Within DFT (PBEsol), Ni3Cu [I4/mmm] is found to have a net spin moment of 0.4 μB per atom.
Na6CdCl8 [Fm-3m] was studied in PBE+D3 (remark: doubtful), where its hole effective mass (harmonic mean over directions) equals 2.381 m_0.
fcc Cu was studied in RPBE, where its DOS within ~0.2 eV of EF equals 0.312 states/eV per atom, its average band velocity magnitude at EF equals 10.79 10⁵ m/s, its VRH shear modulus G equals 45.25 GPa, its Hill Young's modulus EH equals 120.8 GPa, its elastic stiffness c11 equals 152.7 GPa and its elastic stiffness c12 equals 105.8 GPa. As measured, it has a shear modulus of 48 GPa (fcc), a Young's modulus of 120 GPa (293 K, soft), a C11 of 168.7 GPa (fcc, 300 K, resonant ultrasound spectroscopy) and a C12 of 121 GPa (fcc, single crystal).
Within DFT (PBE), Sc2InAlN4 [C2/m] (+1.6% uniaxial deformation along [100]) (remark: without LO-TO splitting) is found to have a highest Γ-point phonon frequency of 632 cm^-1.
Na2SrSiS4 [I-42m] was studied in HSE06@PBE, where its calculated band gap equals 4.1 eV. In the lab, Na2SrSiS4 (trigonal) shows a band gap of 3.87 eV.
MgCu2Zn2O5 [R3m] was studied in DFT (PBE), where its atomic volume equals 12 Å³ per atom.
MgSiO3 [C2/m] (+2.25% uniaxial strain along [010], other dimensions held) was studied in DFT (PBEsol), where its hole effective mass (harmonic mean over directions) equals 2.634 m_0, its strain energy Es equals 5.141 meV atom⁻¹ and its axial stress under uniaxial loading (tensile positive) equals 7.132 GPa.
Within DFT (PBEsol), Hg2SeS [P-4m2] is found to have an elastic stiffness c44 of 20.81 GPa, a Poisson's ratio νH in the Hill approximation of 0.380, a longitudinal wave velocity of the polycrystalline aggregate of 3.094 km/s, a shear sound speed (polycrystalline) of 1.361 km/s and a Debye temperature from elastic constants of 152.1 K.
A 2D slab of VTe2 was studied in WC, where its work function equals 4.6 eV.
Hf3ZrO8 [Amm2] was studied in DFT (PBE), where its E − E(Pmm2 ordering) equals -0.013 meV atom⁻¹.
Within DFT (PBE), InAlO3 [R3] is found to have a ΔHf of -2.2 eV per atom.
InGa3B4O12 [R32] ((0001) in-plane biaxial strain of -1.6%) was studied in MACE-MPA-0+D3(BJ) (machine-learned potential), where its atomic volume equals 9 Å³ per atom.
Within DFT (PBE), LiMnPO4 [Fdd2] (remark: not the ground state) is found to have a ΔHf of -2.1 eV per atom.
Within r2SCAN meta-GGA, SnSi7 [P-43m] is found to have a bulk elastic modulus of 87 GPa.
Within rigid-ion Morse (force field), Ba2SrTi3O9 [Amm2] (remark: doubtful) is found to have an atomic volume of 13 Å³ per atom.
Within vdW-DF-cx, TiTaGe2Si2 [C2] is found to have a DOS within ~0.2 eV of EF of 0.299 states/eV per atom.
Na2GeO3 [Cmc21] (under 5 GPa) was studied in mBJ, where its electron effective mass m* equals 0.65 m_0.
Within rev-vdW-DF2, InPbS [R-3m] (under 1 GPa) is found to have an atomic volume of 28 Å³ per atom.
Within DFT (PBEsol), Sr2PbSnO6 [P4/mmm] is found to have an atomic volume of 14 Å³ per atom.
Within DFT (PBEsol), CuTiO2 [R-3m] ((0001) in-plane biaxial strain of +1.5%) is found to have a strain component in the direction normal to (0001) of -0.851 %.
Within DFT-LDA, AsTe [Fm-3m] ((111) in-plane biaxial strain of +0.5%) is found to have an atomic volume of 25 Å³ per atom.
Within MACE-MPA-0 (machine-learned potential), Sn2LaTaO6 [C2/m] is found to have an atomic volume of 16 Å³ per atom.
Ti3Mo3Al2C4 [P-3m1] was studied in DFT (PBE) (remark: doubtful: the average over energy may be far from the value at the Fermi level itself, and can even change the other way), where its DOS within ~0.4 eV of EF equals 0.452 states/eV per atom.
Ta3N5 [Cmcm] (-1% biaxial strain in the (001) plane) was studied in PET-MAD-S 1.6+D3(BJ) (machine-learned potential), where its atomic volume equals 13 Å³ per atom. Experiment gives unstrained Ta3N5 (Cmcm) a volume of 12.82 Å³/atom (diffraction).